Computed values

DFT (PBEsol) predicts that Ag3In2Sn2 (I4mm) (+2% biaxial strain in the (001) plane) has a cell volume per atom of 22 Å^3/atom. MACE-MPA-0 (machine-learned potential) predicts that trigonal Mn3NbAg8 (P3m1, No. 156) (at 10 GPa) has a cell volume per atom of 17 Å^3/atom. r2SCAN meta-GGA gives BaPbTe2 (P4/mmm) a cell volume per atom of 40 Å^3/atom. PET-OMat-S (machine-learned potential) gives trigonal ordered Ga0.25Al0.75Sb0.25As0.75 (P3m1, No. 156) a cell volume per atom of 25 Å^3/atom. HSE06+D3 gives triclinic C3H7NO2 (P-1, No. 2) (at 2 GPa) a cell volume per atom of 8 Å^3/atom. In the lab, C3H7NO2 (P-1) at ambient pressure shows a volume of 9.91 Å³/atom (diffraction). r2SCAN meta-GGA gives TiNbSb (I4mm) a cell volume per atom of 19 Å^3/atom. r2SCAN meta-GGA gives Sc3CuSnSe7 (P63) a cell volume per atom of 22 Å^3/atom. HSEsol predicts that tetragonal ordered HgSe0.5S0.5 (P-4m2, No. 115) has a cell volume per atom of 27 Å^3/atom. DFT (PBEsol) predicts that tetragonal PbSrTi2O6 (P4/mmm, No. 123) (at 6 GPa) has a cell volume per atom of 12 Å^3/atom. WC predicts that anti-CdI2-type Ti2O (P-3m1) has a cell volume per atom of 12 Å^3/atom. r2SCAN meta-GGA predicts that orthorhombic Ti2NbVSi4 (Pmmm, No. 47) ((010) biaxial strain, ε = -1.5%) has a cell volume per atom of 14 Å^3/atom. MACE-MPA-0 (machine-learned potential) predicts that Cr3As (Pm-3n) has a cell volume per atom of 12 Å^3/atom. DFT (PBEsol) predicts that orthorhombic Ni2Pd2Cu (Cmcm, No. 63) has a cell volume per atom of 12 Å^3/atom. PET-OMat-S (machine-learned potential) gives beta-diniobium carbide (at 6 GPa) a cell volume per atom of 14 Å^3/atom. r2SCAN meta-GGA gives orthorhombic Ag2BiAsSe4 (Imma, No. 74) (at 3 GPa) a cell volume per atom of 22 Å^3/atom. HSE06 hybrid DFT gives Cd6S2SeTe3 (P3m1) (-2.4% biaxial strain in the (10-10) plane) a cell volume per atom of 30 Å^3/atom. SevenNet-0 (machine-learned potential) gives rhombohedral Sc2SiSe (R-3m, No. 166) (+3% uniaxial strain parallel to [11-20]) a cell volume per atom of 21 Å^3/atom. LDA+U predicts that NbVBr6 (Fm-3m) has a cell volume per atom of 33 Å^3/atom. DFT (PBEsol) gives tetragonal La3Fe2O7 (I4/mmm, No. 139) (remark: doubtful) a cell volume per atom of 12 Å^3/atom. DFT (PBEsol) gives rhombohedral Na2CaBe2F8 (R-3m, No. 166) a cell volume per atom of 11 Å^3/atom. DFT (PBEsol) gives rhombohedral Sn2Cd3Se3Te2 (R-3m, No. 166) a cell volume per atom of 26 Å^3/atom. r2SCAN meta-GGA predicts that La3Cu2O7 (I4/mmm) has a cell volume per atom of 13 Å^3/atom. MS2 predicts that D022 zirconium trialuminide has a cell volume per atom of 17 Å^3/atom. PET-OMat-S+D3(BJ) (machine-learned potential) predicts that In3GaTe2Se2 (R3m) (-2.4% biaxial strain in the (0001) plane) has a cell volume per atom of 30 Å^3/atom.